With HSE06, we obtain for AuPd3V4Ti8 (Cm) a calculated band gap of 0.00 eV.
Calculations on HfMgAs (Fmmm) with r2SCAN+rVV10 yield a calculated band gap of 0.00 eV.
With r2SCAN+rVV10, we obtain for a (10-10) slab of MgCN2 (R-3m) (5.6 Å film) (remark: doubtful: the cells may differ in a second way, such as a distortion that only some of them made, so their differences needn't come from the stated change) a calculated band gap of 1.59 eV.
With optB88-vdW, we obtain for Pt2HfMgSb2 (I-42d) a calculated band gap of 0.00 eV.
Calculations on the (110) surface of In8Sn3 (C2/m) (4.3 Å film) with PBEsol yield a calculated band gap of 0.00 eV.
Calculations on a (10-10) film of ReBe2 (about 11 Å thick, with Ga for the outermost Be) with HSE06 yield a calculated band gap of 0.00 eV.
With r²SCAN, we obtain for a (11-20) slab of Ti3HfC2N2 (R3m) (7.7 Å film) a calculated band gap of 0.00 eV.
With optB88-vdW, we obtain for Ca2MnI6 (R-3) a calculated band gap of 1.82 eV.
Calculations on BiSc2SbTe6 (Cm) with HSE06+D3 yield a calculated band gap of 0.99 eV.
Calculations on the (110) surface of OsRuP4 (P2/m) (10.1 Å film) with HLE17 yield a calculated band gap of 0.00 eV.
Calculations on a (11-20) slab of PdBaP (P-6m2) (10.4 Å film) with LDA yield a calculated band gap of 0.00 eV.
With PBEsol+SOC, we obtain for the (100) surface of BaAgSn (P4/nmm) (4.9 Å film) a calculated band gap of 0.00 eV.
With PBEsol+SOC, we obtain for NdP5 (P21/m) (remark: doubtful: the result may owe much to the strain of another method's geometry) a calculated band gap of 0.00 eV.
With WC, we obtain for Mo3GeSi5 (Imm2) a calculated band gap of 0.00 eV.
With PBEsol, we obtain for In4HgSb4Te (Cm) a calculated band gap of 0.00 eV.
Calculations on a (11-20) slab of InSc2Se (P63/mmc) (3.6 Å film) with r²SCAN yield a calculated band gap of 0.00 eV.
Calculations on NbSc2NaN4 (Fmm2) with HSE06 yield a calculated band gap of 2.06 eV.
Calculations on Y3Ca3P3TeS2 (Cm) with PBEsol yield a calculated band gap of 0.41 eV.
With PBEsol, we obtain for RhZr3N (Cmcm) a calculated band gap of 0.00 eV.
With HSE06+D3(BJ), we obtain for RhAg2I6 (R-3) a calculated band gap of 0.00 eV.
Calculations on a (100) slab of AuAgCs2Cl2Br4 (I4/mmm) (11.3 Å film) with HSEsol yield a calculated band gap of 1.89 eV.
Calculations on a (001) slab of Al2Fe8Si (C2/m) (10.6 Å film) with HSE06 yield a calculated band gap of 0.00 eV.
With r2SCAN+D3(BJ)-ATM, we obtain for the (100) surface of Ca2ZnO3 (Immm) (9.7 Å film) a calculated band gap of 2.00 eV.
Calculations on the (010) surface of Mg2Zn3SSe4 (Cm) (8.1 Å film) with HSEsol yield a calculated band gap of 3.28 eV.
With r²SCAN, we obtain for a (100) film of VGeSb (about 7 Å thick (on the ordered crystal's own axes)) a calculated band gap of 0.00 eV.
With HSE06, we obtain for a (10-10) slab of Au5Ta (P-62m) (12.8 Å film) a calculated band gap of 0.00 eV.
With HISS, we obtain for HgCdMg2Te4 (P3m1) a calculated band gap of 1.62 eV.
Calculations on a (001) slab of InTi2 (Cmcm) (12.0 Å film) with HSE06 yield a calculated band gap of 0.00 eV.
Calculations on Ga3AuSc4 (P4/mmm) with SOGGA yield a calculated band gap of 0.00 eV.
Calculations on a (100) slab of Nb2HfSi2 (P4/mbm) (3.4 Å film) with LDA yield a calculated band gap of 0.00 eV.
With HSE03, we obtain for a (001) slab of Sc2YTe4 (C2/m) (6.4 Å film) a calculated band gap of 0.00 eV.
With HSEsol, we obtain for the (11-20) surface of CuPt-ordered Ga2PAs (R3m) (5.9 Å film) a calculated band gap of 0.91 eV. Measurements on bulk Ga2PAs (alloy, F-43m) find a band gap of 2.0 eV (300 K).